- Li₃BaNb₄O₁₂ [Im3̄, cubic], neutral O-site vacancy, 40-atom supercell: HSE12s D(E) averaged from about 0.4 eV below to about 0.4 eV above EF 0.153 states/eV per atom
- thallium cobalt trichloride [P6₃/mmc, hexagonal], neutral Tl antisite on the Co site, 30-atom host supercell, chemical potentials taken from the elemental phases: HSE (remark: doubtful: it includes the strain energy of another functional's geometry) energy of formation 3.38 eV
- SrAgBiSe₃ [P2₁/m, monoclinic], (010) surface, film thickness 8.4 Å: HSE E_vac − E_CBM 3.63 eV
- Ni₂ZnSn₃Pb [Cm, monoclinic]: LDA (remark: doubtful: it includes the strain energy of another functional's geometry) ΔHf -0.04 eV atom⁻¹
- Zr₂PtGe₂ [C2/m, monoclinic], (100) surface, film thickness 8.9 Å: vdW-DF-cx work function 3.78 eV
- RuPtZnAl [F4̄3m, cubic]: PET-MAD-S 1.6 (machine-learned potential) bulk modulus K 193 GPa
- cesium sodium iron chloride double perovskite [Fm3̄m, cubic]: GGA-PBEsol highest spin moment of any atom 3.900 μB [measured: ordered moment 3.4 μB (for Fe, 1.5 K, neutron powder diffraction)]
- ordered In₀.₁₂₅Ga₀.₈₇₅P [Amm2, orthorhombic], N substituting for P (site 3 of 4), substituted fraction x = 1/16: HSE (remark: doubtful: it includes the strain energy of another functional's geometry) substitution energy E_sub 1.54 eV